Calculated properties

r2SCAN+SOC gives GaIrFeMn (space group F-43m, no. 216) a magnetization due to electron spin of 1.47 T.
r2SCAN+SOC predicts that CoFeVSi (space group F-43m, no. 216) has a magnetization due to electron spin of 0.52 T. Experiment gives CoFeVSi (alloy, Fm-3m) a saturation moment per atom of 0.525 μB (film, 10 K, saturation magnetisation).
r2SCAN+SOC gives PdNi2 (space group Fd-3m, no. 227) a magnetization due to electron spin of 0.53 T.
r2SCAN+SOC predicts that RhPdGeO6 (space group P4_2nm, no. 102) has a magnetization due to electron spin of 0.13 T.
r2SCAN+SOC gives Cr3Mn3S8 (space group R-3m, no. 166) a magnetization due to electron spin of 0.58 T.
r2SCAN+SOC predicts that Mn4AgSe8 (space group F-43m, no. 216) has a magnetization due to electron spin of 0.52 T.
r2SCAN+SOC predicts that Fe4MoTa (space group F-43m, no. 216) has a magnetization due to electron spin of 1.43 T.
r2SCAN+SOC predicts that InAg2SrF8 (space group P-1, no. 2) has a magnetization due to electron spin of 0.07 T.
r2SCAN+SOC predicts that V6GaAs (space group Pm-3) has a magnetization due to electron spin of 0.13 T.
r2SCAN+SOC predicts that TaFe2Ru (space group F-43m) has a magnetization due to electron spin of 1.05 T.
r2SCAN+SOC predicts that ordered TiFe2Ga0.5Al0.5 (space group P4/mmm, no. 123) has a magnetization due to electron spin of 0.26 T.
r2SCAN+SOC predicts that Cs2VF6 (space group Immm) has a magnetization due to electron spin of 0.06 T.
r2SCAN+SOC gives Ni5CuS8 (space group F-43m, no. 216) a magnetization due to electron spin of 0.06 T.
r2SCAN+SOC gives CoCr2V3 (space group P4/mmm, no. 123) a magnetization due to electron spin of 0.06 T.
r2SCAN+SOC gives Co3InN (space group Pm-3m) a magnetization due to electron spin of 0.69 T.
r2SCAN+SOC gives GaCo4Y4 (space group C2/m, no. 12) a magnetization due to electron spin of 0.22 T.
r2SCAN+SOC predicts that SnMnCo2 (space group Fm-3m, no. 225) has a magnetization due to electron spin of 1.15 T. In experiments on SnMnCo2 (Fm-3m), the saturation magnetisation is 0.993 T (298 K, effective magnetisation, includes small anisotropy contribution; 100 nm film, ferromagnetic resonance).
r2SCAN+SOC predicts that AgPtPd6 (space group Fm-3m, no. 225) has a magnetization due to electron spin of 0.26 T.
r2SCAN+SOC gives VPt3 (space group Pm-3m) a magnetization due to electron spin of 0.27 T. Experiment gives VPt3 (Pm-3m) a saturation moment per atom of 0.025 μB (4.2 K, high-field magnetization to 150 kOe).
r2SCAN+SOC predicts that Fe3SnGe (space group R-3m) has a magnetization due to electron spin of 1.09 T.
r2SCAN+SOC gives CrFrN2 (space group Fd-3m, no. 227) a magnetization due to electron spin of 0.16 T.
r2SCAN+SOC predicts that FeMn2Si (space group I4/mmm, no. 139) has a magnetization due to electron spin of 0.31 T.
r2SCAN+SOC predicts that Ti2TaMo (space group F-43m) has a magnetization due to electron spin of 0.38 T.
r2SCAN+SOC gives VMn2Ge (space group Fm-3m, no. 225) a magnetization due to electron spin of 1.03 T.